Calculated properties

We ran PET-OMat-S+D3(BJ) (machine-learned potential) on Ga₂In₂Se₃Te (space group P3m1, no. 156) (biaxial ε_∥ = -4.5%, (0001) plane) and found that its cell volume per atom is 26.4 A^3/atom.

We ran PET-MAD-S 1.6 (machine-learned potential) on intermetallic ZrZn₃ (space group I4/mmm, no. 139) and found that its cell volume per atom is 16.4 A^3/atom.

When ordered In₀.₇₅Al₀.₂₅As (space group Pmm2, no. 25) is calculated with RPBE, the cell volume per atom is 29.1 A^3/atom.

When rock-salt ZrN (space group Fm-3m) (-1.5% biaxial strain in the (001) plane) is calculated with PET-MAD-S 1.6 (machine-learned potential), the cell volume per atom is 11.9 A^3/atom. Experiment gives unstrained ZrN (Fm-3m) a volume of 11.99 Å³/atom (diffraction).

We ran PET-MAD-S 1.6 (machine-learned potential) on GaSe₄Ta₄Te₄ (space group F4̄3m, no. 216) and found that its cell volume per atom is 25.6 A^3/atom. Experimentally, GaSe4Ta4Te4 (F-43m) has a volume of 24.51 Å³/atom (295 K, diffraction).

When WMoO6 (space group P4212) is calculated with LDA, the cell volume per atom is 12.9 A^3/atom.

We ran PET-OMAD-S (machine-learned potential) on intermetallic Mg₂ZnPb₂ (space group P2/c, no. 13) (remark: doubtful: it relaxed to a cell whose proportions differ from the given one's by over 8%) and found that its cell volume per atom is 24.9 A^3/atom.

When ordered HgSe₀.₂Te₀.₈ (space group Cm, no. 8) (biaxial ε_∥ = -0.5%, (001) plane) is calculated with PET-OMat-S+D3(BJ) (machine-learned potential), the cell volume per atom is 33.9 A^3/atom.

We ran revPBE on indium aluminum nitride (InAl₂N₃) (space group I4̄m2, no. 119) and found that its cell volume per atom is 12.5 A^3/atom.

When Li2CdSiTe4 (space group I-4) is calculated with PBEsol+D3(BJ), the cell volume per atom is 28.7 A^3/atom.

We ran SevenNet-l3i5 (machine-learned potential) on tin iron niobium oxide (Sn₂FeNbO₆) (space group P4/mmm, no. 123) and found that its cell volume per atom is 13.1 A^3/atom.

We ran PBE on BaSrHf2O6 (space group Pmm2) and found that its cell volume per atom is 14.4 A^3/atom.

When Ge8Se3Te5 (space group Cm) is calculated with PET-OMAD-S (machine-learned potential), the cell volume per atom is 24.6 A^3/atom.

We ran rev-vdW-DF2 on BN₂Sb (space group P6̄m2, no. 187) and found that its cell volume per atom is 14.8 A^3/atom.

When hafnium tungsten titanium oxide (HfWTi₂O₈) (space group Pmmm, no. 47) (biaxial ε_∥ = +1.6%, (001) plane) is calculated with PET-OMat-S (machine-learned potential), the cell volume per atom is 12.0 A^3/atom.

When MgZnSSe (space group P3m1) (+1.6% uniaxial strain along [0001]) is calculated with PET-OMAD-S (machine-learned potential), the cell volume per atom is 22.6 A^3/atom.